First-principles data

Sn2Hg3Cs2S8 in P-1 was studied in r²SCAN+rVV10, where its energy of formation equals -0.67 eV/atom.

cubic CoLaO3 in Pm-3m was studied in r²SCAN+U, where its energy of formation equals -2.50 eV/atom. As measured, CoLaO3 (R-3c) has a formation enthalpy of -1232 kJ/mol (powder, 298.15 K, acid solution calorimetry).

RhSbS4 in C2/m was studied in r²SCAN+rVV10, where its energy of formation equals -0.46 eV/atom.

Within r2SCAN meta-GGA, Y2S3 in Pnma is found to have an energy of formation of -2.39 eV/atom. Measurements on Y2S3 (P21/m) find a formation enthalpy of -1180 kJ/mol (298 K).

ScIrO4 in P21/c was studied in r2SCAN meta-GGA, where its energy of formation equals -2.06 eV/atom.

GaNa2KO3 in Pnma was studied in r2SCAN meta-GGA, where its energy of formation equals -1.82 eV/atom.

orthorhombic Fe2CuS3 was studied in r2SCAN meta-GGA, where its energy of formation equals -0.56 eV/atom.

Ga2Cu2TeS3 in C2 was studied in r2SCAN meta-GGA, where its energy of formation equals -0.58 eV/atom.

Within r2SCAN meta-GGA, Li4Be3P3O12Cl in P-43n is found to have an energy of formation of -2.68 eV/atom.

BiAgOTe in P4/nmm was studied in r2SCAN meta-GGA, where its energy of formation equals -0.62 eV/atom.

TiZr2Se6 in C2/m was studied in r²SCAN+rVV10, where its energy of formation equals -1.47 eV/atom.

Within r²SCAN+rVV10, AgSbTe2 in P4/mmm is found to have an energy of formation of -0.04 eV/atom. Measurements on AgSbTe2 (Fm-3m) find a formation enthalpy of -44.5 kJ/mol (298 K, EMF).

Ba2CaAl2As4 in C2/m was studied in r²SCAN+rVV10, where its energy of formation equals -1.17 eV/atom.

Within r²SCAN+U, Ti7O13 in P-1 is found to have an energy of formation of -3.27 eV/atom. Experimentally, it has a formation enthalpy of -6178 kJ/mol (298 K).

Within r²SCAN+rVV10, GeV4Te8 in F-43m is found to have an energy of formation of -0.45 eV/atom.

Within r2SCAN meta-GGA, K2NaN3H6 in P42/m is found to have an energy of formation of -0.43 eV/atom.